{"compound": "Cs3CoBr5", "space_group": "I4/mcm, tetragonal", "method": "harmonic phonons (r2SCAN+U, with PBEsol+U's Born charges)", "minimum Γ-point optical phonon frequency using r2SCAN with a Hubbard U correction (imaginary modes negative) [cm-1]": 21, "highest Γ-point phonon frequency without LO-TO splitting (r2SCAN+U) [cm-1]": 243, "minimum phonon frequency over cell-doubling q-points calculated with r2SCAN+U (negative values indicate imaginary modes) [cm-1]": 17, "largest imaginary phonon frequency (r2SCAN+U, reported as negative, 0 if none) [cm-1]": 0, "maximum phonon frequency (r2SCAN+U) [cm-1]": 253, "average phonon frequency (r2SCAN+U) [cm-1]": 80}
{"compound": "α-MnMoO4", "method": "harmonic phonons (r2SCAN+U+rVV10, with PBEsol+U's Born charges)", "minimum Γ-point optical phonon frequency using r2SCAN with a Hubbard U correction (imaginary modes negative) [cm-1]": -24, "highest Γ-point phonon frequency without LO-TO splitting (r2SCAN+U) [cm-1]": 953, "minimum phonon frequency over cell-doubling q-points calculated with r2SCAN+U (negative values indicate imaginary modes) [cm-1]": -56, "largest imaginary phonon frequency (r2SCAN+U, reported as negative, 0 if none) [cm-1]": -56, "maximum phonon frequency (r2SCAN+U) [cm-1]": 989, "experiment": "highest zone-centre phonon 944 cm⁻¹ (powder, Raman spectroscopy)"}